Calculated properties

Measurements on Si0.5Ge0.5 (diamond-type random alloy, Fd-3m) find a highest zone-centre phonon of 490 cm⁻¹ (film, 300 K, Raman scattering).
Task: estimate the PBEsol result for zinc-blende Si0.5Ge0.5 (remark: without LO-TO splitting).
Answer: maximum zone-center phonon frequency (no LO-TO splitting) 409 cm⁻¹

Task: estimate the PBEsol result for cubic aluminium fluoride.
Answer: electron band mass 0.56 m_0

In experiments on KCrS2 (R-3m), the ordered moment is 3.04 μB (for Cr, powder neutron diffraction).
Q: What does WC give for O3-potassium chromium disulfide (antiferromagnetic order between adjacent (10-11) planes)?
A: The maximum local spin moment is 2.999 Bohr magnetons.

Task: estimate the MS2 result for a nanosheet of ZrSSe.
Answer: direction-averaged hole mass m_h (harmonic mean) 0.230 m_0